{"compound": "trigonal TiPt2S3Se3", "space_group": "P3m1", "system": "+1.6% biaxial strain in the (0001) plane", "method": "HSE06+D3", "mean atomic volume [A^3/atom]": 20.9}
{"compound": "cubic Zn2La", "space_group": "Fd-3m", "method": "PET-OMat-S (machine-learned potential)", "mean atomic volume [A^3/atom]": 21.3, "observed": "Zn2La (Imma): volume 23.00 Å³/atom (diffraction)"}
{"compound": "cubic CaInCl6", "space_group": "Fm-3m", "method": "SCAN+rVV10", "mean atomic volume [A^3/atom]": 34.9}
{"compound": "Ni3Sn4", "space_group": "C2/m", "system": "-3.6% uniaxial strain along [100]", "method": "SevenNet-l3i5 (machine-learned potential)", "mean atomic volume [A^3/atom]": 18.0, "observed": "unstrained Ni3Sn4 (C2/m): volume 17.86 Å³/atom (diffraction)"}
{"compound": "rhombohedral Pt4Au3", "space_group": "R3", "method": "PET-OMAD-S (machine-learned potential)", "mean atomic volume [A^3/atom]": 15.8}
{"compound": "Nb2TiO6", "space_group": "C2/c", "method": "MACE-MPA-0 (machine-learned potential)", "mean atomic volume [A^3/atom]": 11.4}
{"compound": "Sc5RhPd4", "space_group": "P4/mmm", "method": "SevenNet-l3i5 (machine-learned potential)", "mean atomic volume [A^3/atom]": 18.0}
{"compound": "tetragonal CTe2", "space_group": "P4_2/mnm", "system": "at 2 GPa", "method": "rVV10", "remark": "doubtful: it relaxed to a cell whose proportions differ from the given one's by over 8%", "mean atomic volume [A^3/atom]": 30.3}
{"compound": "rhombohedral Sc2Al3BN6", "space_group": "R3", "system": "+3% biaxial strain in the (0001) plane", "method": "MACE-MPA-0 (machine-learned potential)", "mean atomic volume [A^3/atom]": 11.0}
{"compound": "rhombohedral InGaMgO4", "space_group": "R3m", "method": "r²SCAN", "mean atomic volume [A^3/atom]": 11.6}
{"compound": "triclinic C26H8I2F14N2O4", "space_group": "P-1", "method": "r²SCAN+D3(BJ)", "mean atomic volume [A^3/atom]": 11.7}
{"compound": "monoclinic In4Pd6SnPb", "space_group": "C2/m", "method": "HISS", "mean atomic volume [A^3/atom]": 17.9}